LaBi₅O₉ [Cm, #8] was studied in HSE, where its calculated energy gap equals 2.13 eV.
Within r²SCAN, K2VSeO5F [P21/c] is found to have a calculated energy gap of 3.51 eV.
Sr₂ScO₃F [P4/nmm, #129] was studied in r²SCAN, where its calculated energy gap equals 4.29 eV. When Sr2ScO3F (K2MgF4-type layered perovskite, I4/mmm) is measured, the band gap is 5.38 eV (powder, diffuse reflectance spectroscopy).
Within r²SCANh, Mg₂GeO₄ [P4₁22, #91] is found to have a calculated energy gap of 5.60 eV. Measurements on Mg2GeO4 (spinel, Fd-3m) find an optical gap of 5.1 eV (film, spectroscopic ellipsometry).